Computed values

crystal, symmetry, case, measured, method, result
O₃W, Pm-3m, at 10 gigapascals, O3W (P21/c) at ambient pressure: band gap 2.6 eV, HSE06 hybrid DFT, calculated electronic band gap 1.77 eV
Cu₅SiSn, P4/mmm, uniaxial [110] strain of -1%, -, r2SCAN meta-GGA, average strain perpendicular to the loading direction 0.388 %
MoS₃Sr, Pm-3m, -, -, PBEsol+DMFT, largest screened d-shell local moment in the paramagnetic phase 0.453 Bohr magnetons; largest instantaneous d-shell magnetic moment 1.851 Bohr magnetons; m*/m_band 1.299
AuPd2Sn2, Pmma, -, -, DFT-LDA, volume per atom 18.3 Å³/atom
AsInSr, P-6m2, -, -, r2SCAN meta-GGA, density ρ 5.315 g/cm3; average nearest-neighbour interatomic distance 3.016 Å; length of lattice vector a 4.786 Å; unit cell dimension c 4.368 Å; mean In-site bond distance (CN = 3) 2.763 Å
CdSSeSn, Pmmn, -, -, PET-OMat-S (machine-learned potential), volume per atom 24.4 Å³/atom
Cd₄HgSe₅TeZn, Cm, uniaxial [001] strain of +3%, -, PET-OMat-S (machine-learned potential), strain energy 3.360 meV per atom; uniaxial stress (tension positive) 1.214 GPa
Ga2CS, I-42d, -, -, HSE06 hybrid DFT, volume per atom 15.8 Å³/atom
C12H4I4O2S4, P-1, at 3 GPa, "C12H4I4O2S4 (P-1): a = 7.1, b = 7.729, c = 9.751 Å (single crystal, 300 K, synchrotron single-crystal X-ray diffraction, on the paper's own axes)", r2SCAN+D3(BJ), length of lattice vector a 6.591 Å; unit cell dimension b 7.049 Å; unit cell dimension c 9.440 Å; density ρ 3.548 g/cm3; average nearest-neighbour interatomic distance 1.423 Å; minimum distance from H to its nearest neighbors 1.077 Å
AlB₂NSb₂, P3m1, -, -, PET-MAD-S 1.6 (machine-learned potential), bulk modulus 110 GPa
HgB2GeO6, R-3, -, -, r2SCAN meta-GGA, effective mass of electrons 0.48 m₀
MgTe₄Y₂, R-3m, -, -, PET-MAD-S 1.6+D3(BJ) (machine-learned potential), enthalpy of formation -1.46 eV per atom
MoSe₈Ta₂W, P-6m2, "uniaxial ε_[11-20] = +1.6%, ε⊥ = 0", -, rev-vdW-DF2, density of electronic states g(E) within roughly 0.4 eV on either side of the Fermi level 0.383 states/eV per atom; strain energy 2.594 meV per atom; uniaxial stress (tension positive) 2.524 GPa
Cd₃Cl₃Sb, Pm, -, -, r2SCAN meta-GGA, directional harmonic mean hole mass ⟨1/mh*⟩⁻¹ 0.269 m₀; polycrystalline shear modulus in the Voigt-Reuss-Hill approximation 6.29 GPa; isotropic Young's modulus in the Voigt–Reuss–Hill (VRH) scheme 16.39 GPa; polycrystalline Poisson's ratio ν (Hill average) 0.303; polycrystalline P-wave velocity 2.367 km s⁻¹
CSe, Pnma, at 0.5 GPa, -, GW (G₀W₀@HSE06), strong optical absorption onset E_onset at 10 μm⁻¹ 5.771 eV; extinction coefficient κ (λ = 589 nm) 0.000
Ag₆HfMg₃Ti₂, Cmmm, uniaxial [100] strain of -1%, -, PBEsol+DMFT, largest screened d-shell local moment in the paramagnetic phase 0.731 Bohr magnetons; largest instantaneous d-shell magnetic moment 1.801 Bohr magnetons; m*/m_band 1.477